DFT results

r²SCAN+D3(BJ) gives 1T-PdSe2 a density of states within about 0.4 eV of the Fermi level of 0.370 states/eV per atom, a shear modulus (Hill average) of 23.95 GPa, a Young's modulus (Hill average) of 63.60 GPa, an elastic constant C11 of 147.9 GPa, an elastic constant C12 of 58.50 GPa and an elastic constant C13 of 38.75 GPa.

hybrid DFT (HSE06) predicts that Mg2YAg (No. 216) has a density of states within about 0.4 eV of the Fermi level of 0.509 states/eV per atom.

DFT (r2SCAN) gives Nb4Co4InGa (No. 26) (2:2 superlattice) a density of states within about 0.4 eV of the Fermi level of 0.617 states/eV per atom.

v2-sregTM gives TaTiCo2Pt2Al2 (No. 25) (1:1 superlattice) a density of states within about 0.4 eV of the Fermi level of 0.754 states/eV per atom.

TM predicts that CaMgLa2Ga8 (No. 115) (2:2 superlattice) has a density of states within about 0.4 eV of the Fermi level of 0.535 states/eV per atom.

hybrid DFT (HSE06) gives D03 Fe3Al (remark: doubtful: the cells may be in different spin or electronic states, so their differences needn't come from the stated change) a density of states within about 0.4 eV of the Fermi level of 0.526 states/eV per atom, a spin polarisation near the Fermi level of -55.91 % and a largest spin moment on one atom of 2.953 μB. In the lab, it shows an ordered moment of 1.5 μB (for Fe).

DFT (LDA) gives Hf2AgN (No. 194) a density of states within about 0.4 eV of the Fermi level of 0.517 states/eV per atom.

mBEEF predicts that YSiGe (No. 191) (4:4 superlattice) has a density of states within about 0.4 eV of the Fermi level of 0.488 states/eV per atom.

BEEF-vdW gives Sc2Ru3Co (R-3m) a density of states within about 0.4 eV of the Fermi level of 1.054 states/eV per atom, a spin polarisation near the Fermi level of -19.03 % and a largest spin moment on one atom of 0.859 μB.

r²SCAN+rVV10 predicts that TiMoS2Se2 (P3m1) has a density of states within about 0.4 eV of the Fermi level of 0.272 states/eV per atom.

mBEEF predicts that AgPtCu2 (No. 13) (4:4 superlattice) has a density of states within about 0.4 eV of the Fermi level of 0.342 states/eV per atom.

hybrid DFT (HSE06) predicts that L12 FePt3 (No. 221) (remark: not the ground state) has a density of states within about 0.4 eV of the Fermi level of 0.363 states/eV per atom, a spin polarisation near the Fermi level of -16.61 % and a largest spin moment on one atom of 3.830 μB. Experiment gives FePt3 (Pm-3m) an ordered moment of 3.3 μB (for Fe, neutron diffraction).

DFT (PBEsol) gives Ag2AlInSe4 (No. 4) (2:2 superlattice) a density of states within about 0.4 eV of the Fermi level of 0.087 states/eV per atom.

r²SCAN+rVV10 gives HfZrNi2Cu2Al2 (P-3m1) (2 + 2 superlattice) a density of states within about 0.4 eV of the Fermi level of 0.452 states/eV per atom.

DFT (r2SCAN) gives Ni5CuSb2 (No. 166) a density of states within about 0.4 eV of the Fermi level of 0.573 states/eV per atom.

revTPSS predicts that Zr3In (No. 223) has a density of states within about 0.4 eV of the Fermi level of 1.156 states/eV per atom.